Calculated properties

SnGeSeTe (R3m); DFT-PBEsol; volume: 26 Å³/atom
CCr4Ge2N (P-3m1, no. 164), FM state; DFT-r2SCAN; volume: 12 Å³/atom
CoPdSi (P4/nmm, no. 129); SevenNet-0 (machine-learned potential); volume: 13 Å³/atom
KCoC4O4 (I-4); PET-OMat-S (machine-learned potential); volume: 18 Å³/atom; vs measured: KCoC4O4 (C2/c): volume 17.84 Å³/atom (diffraction)
CuF4Pt (Immm, no. 71), -1.5% uniaxial deformation along [100]; DFT-r2SCAN; volume: 13 Å³/atom
L10 MnPt; DFT-r2SCAN; volume: 15 Å³/atom; vs measured: volume 13.79 Å³/atom (diffraction)
Ca2MgTe3 (Immm, no. 71); DFT (LDA); volume: 29 Å³/atom
HfZrTi2Nb4Ge4 (Amm2), at 8 GPa; DFT-r2SCAN; volume: 17 Å³/atom
BrInSe (P2_1/m, no. 11); rev-vdW-DF2; volume: 28 Å³/atom
Sc6AlGaO2 (Fmmm); DFT-r2SCAN; volume: 17 Å³/atom
Cu3PdPt (Imm2, no. 44); EAM (force field); volume: 13 Å³/atom
CO (Fm-3m); optPBE-vdW; volume: 8 Å³/atom
Cd2SiGeP3Bi (P1); DFT (LDA); volume: 24 Å³/atom
Ag2Au3CaMg (C2, no. 5); N12; volume: 19 Å³/atom
KNaNb2S6 (Pmm2, no. 25); DFT-PBEsol; volume: 23 Å³/atom
BiIn (P4/nmm, no. 129), +1.6% isotropic strain within the (110) plane; DFT-r2SCAN; volume: 32 Å³/atom; vs measured: unstrained BiIn (P4/nmm): volume 29.88 Å³/atom (diffraction)
CsF3Ni (Pm-3m, no. 221); DFT-HSE06 (remark: not the ground state); volume: 15 Å³/atom; vs measured: CsF3Ni (P63/mmc): volume 17.60 Å³/atom (diffraction)
Cu2HgSnTe4 (I-42m), -2.4% uniaxial strain along [001]; SOGGA; volume: 29 Å³/atom
double perovskite AgAuCl6Cs2 (I4/mmm, no. 139), +2.4% uniaxial deformation along [001]; PET-OMat-S (machine-learned potential); volume: 33 Å³/atom; vs measured: unstrained AgAuCl6Cs2 (I4/mmm): volume 29.98 Å³/atom (diffraction)
Ni; SevenNet-0 (machine-learned potential); volume: 11 Å³/atom; vs measured: volume 10.94 Å³/atom (293 K, diffraction)
As2Ba2CuLi (P-6m2, no. 187); DFT-PBEsol; volume: 25 Å³/atom
Ni7Pt5 (Pmmm, no. 47); MACE-MPA-0 (machine-learned potential); volume: 13 Å³/atom
C4O2S4 (P21/c), at 1.5 GPa; r2SCAN+D3(BJ); volume: 15 Å³/atom; vs measured: C4O2S4 (P21/c) at ambient pressure: volume 17.27 Å³/atom (293 K, diffraction)
CoO7S2 (P-1, no. 2); DFT-PBEsol; volume: 13 Å³/atom